alpha-CoV2O6 was studied in r2SCAN+U, where its bulk elastic modulus equals 60 GPa.
rhombohedral Sc4SbS3 in R-3m was studied in r2SCAN, where its bulk elastic modulus equals 95 GPa.
tetragonal Ti3Ir3Al2 in P4/mmm was studied in r2SCAN, where its bulk elastic modulus equals 183 GPa.
YPt2Sn in P63/mmc was studied in r2SCAN, where its bulk elastic modulus equals 141 GPa.
orthorhombic MgWO4 in Cmmm was studied in r2SCAN, where its bulk elastic modulus equals 155 GPa. As measured, MgWO4 (wolframite, P2/c) has a bulk modulus of 160 GPa (powder, high-pressure x-ray diffraction).
L12 ZrPt3 was studied in r2SCAN, where its bulk elastic modulus equals 242 GPa.
Within r2SCAN+rVV10, Y3InS6 in Cmc21 is found to have a bulk elastic modulus of 70 GPa.
Within r2SCAN, tetragonal Hf5MnRu4 in P4/mmm is found to have a bulk elastic modulus of 199 GPa.